compound	symmetry	system	method	remark	result	observed
bct Sn	I4/mmm	-	GGA-PBE	-	elastic tensor component C13 45.76 GPa; elastic tensor component C33 44.49 GPa; elastic tensor component C44 20.29 GPa; ν_VRH 0.425; polycrystalline longitudinal sound velocity 2.797 km/s; polycrystalline transverse sound velocity 1.008 km/s	Sn (I41/amd): Poisson's ratio 0.34 (298 K), longitudinal speed of sound 3380 m/s, or 3.38 km/s (293 K), transverse speed of sound 1.67 km/s (298 K)
V4AlSe8	F-43m	-	SevenNet-0 (machine-learned potential)	-	frequency of the lowest Γ-point optical mode (negative values denote imaginary frequencies) 67.85 cm-1	-
Cu2O	Pn-3m	-3% uniaxial strain along [111]	HSE06+D3(BJ)	-	calculated band gap 2.08 eV	unstrained Cu2O (Pn-3m): band gap 2.2 eV (0 K)
MnS	I-4m2	-1% isotropic strain within the (001) plane	HSE	-	calculated band gap 3.26 eV	-
ordered In0.5Ga0.5P	Cm	under uniaxial strain of +1.5% in the [100] direction	GGA-PBEsol	-	calculated direct gap Eg,dir 0.648 eV	unstrained In0.5Ga0.5P (alloy, F-43m): band gap 1.92 eV (298 K, totally disordered alloy, near 1:1 Ga:In)
PdPtS2	R3m	-	optB88-vdW	-	mean atomic volume 18.1 Å³ per atom	-
TiNbGe2	Amm2	-	GGA-PBEsol	-	polycrystalline transverse sound velocity 2.444 km/s; elastic Debye temperature θD 324.1 K	-
Na4CuPdF8	P-1	+1.2% isotropic strain within the (001) plane	r²SCAN	-	largest on-site spin moment 0.761 μB; strain energy per atom 0.859 meV/atom; mean in-plane stress σ∥ (positive = tensile) 0.897 GPa	-
Mg3ZnO4	Cmmm	-	GGA-PBEsol	-	bulk modulus 167 GPa	-
Mn3RhN	Pm-3m	-	GGA-PBE	doubtful	density of states within about 0.2 eV of the Fermi energy 1.258 states/eV per atom	-
BiVSe4	Cm	pressurized to 0.5 GPa	PBE+D3(BJ)	-	distance from bismuth to the furthest atom in its first coordination sphere 2.929 Å; relative change in volume ΔV/V0 -1.113 %	-
In4O4SeS	P-6m2	-	AM05	-	E_form -1.20 eV per atom	-
In3Ga2AlSb6	C2	-	r2SCAN+D3(BJ)	-	mean atomic volume 31.5 Å³ per atom	-
In2Ga3AlN6	Cm	-	PET-OMat-S (machine-learned potential)	-	bulk modulus 149 GPa	-
rock-salt TaC	-	-	rev-vdW-DF2	-	density of states within about 0.2 eV of the Fermi energy 0.319 states/eV per atom; avg. Fermi velocity vF 9.461 10⁵ m/s	-
BaSrNiWO6	F-43m	+1.6% uniaxial strain along [001]	r²SCAN	-	magnetic moment 0.20 μB/atom	-
LiAgB2Si2	P-3m1	-	GGA-PBE	-	E_form 0.14 eV per atom	-
fcc Co	-	-	GGA-PBEsol	doubtful	polycrystalline longitudinal sound velocity 6.623 km/s; polycrystalline transverse sound velocity 3.574 km/s; elastic Debye temperature θD 544.4 K	Debye temperature 410 K (cubic); Co (P63/mmc): longitudinal speed of sound 5.73 km/s (polycrystal), transverse speed of sound 3000 m/s
ordered MoS1.5Se0.5	P3m1	-	rev-vdW-DF2	-	mean atomic volume 18.8 Å³ per atom	-
InGa4AlAs6	P3m1	-1.5% axial strain along [0001] at fixed cross-section	HSE06@PBE	-	calculated band gap 1.01 eV	-
O3-NaScO2	-	+4.5% isotropic strain within the (0001) plane	GGA-PBE	-	mean atomic volume 12.9 Å³ per atom	unstrained NaScO2 (R-3m): volume 11.77 Å³/atom (diffraction)
ordered In0.5Al0.5As0.875Sb0.125	Pm	-	GGA-PBE	-	E_form -0.31 eV per atom	-
MgZnSiO4	I2_12_12_1	-	GGA-PBEsol	-	unit-cell edge length a 6.514 Å; lattice constant b 6.830 Å; length of lattice vector c 7.132 Å; calculated density 3.804 g/cm³; mean nearest-neighbor separation 1.739 Å; d_min(Si–first shell) 1.644 Å	-
Ru5Ga3	Cmmm	constrained to the Ni5Ga3 lattice	GGA-PBE	-	density of states within about 0.2 eV of the Fermi energy 1.114 states/eV per atom; DOS spin polarization near EF 1.02 %; largest on-site spin moment 0.335 μB	-
Al2NP	P4/mmm	-	GGA-PBEsol	-	calculated density 3.305 g/cm³; mean nearest-neighbor separation 2.303 Å; unit-cell edge length a 3.285 Å; length of lattice vector c 4.605 Å; mean Al-site bond distance (CN = 6) 2.316 Å	-
Dy2CoPtO6	P2_1/c	-	PBE+U	-	unit-cell edge length a 5.316 Å; lattice constant b 5.773 Å; length of lattice vector c 9.329 Å; β (conventional cell) 124.6 °	-
cristobalite-like BPO4	-	-	HSE06@PBE	-	calculated direct gap Eg,dir 9.792 eV	-
cubic CsGeCl3	-	-	CHGNet 0.3.0 (machine-learned potential)	-	polycrystalline shear modulus in the Voigt-Reuss-Hill approximation 10.52 GPa; E_Hill 28.31 GPa; elastic tensor component C11 58.55 GPa; elastic tensor component C12 16.52 GPa; elastic tensor component C44 6.36 GPa; ν_VRH 0.345	-
B2 AlIr	Pm-3m	-	GGA-PBE	doubtful	density of states within about 0.2 eV of the Fermi energy 0.281 states/eV per atom	-
GaB3P4	Amm2	Imm2 ordered phase	PET-OMat-S (machine-learned potential)	-	E_form -0.20 eV per atom	-
BAlAsSb	P3m1	-	DFT-LDA	without LO-TO splitting	highest Γ-point phonon frequency 558 cm-1	-
Cu2InGaO4	C2/m	at 2.5 GPa	mBJ	doubtful	hole conductivity effective mass (directional harmonic mean) 3.323 mₑ	-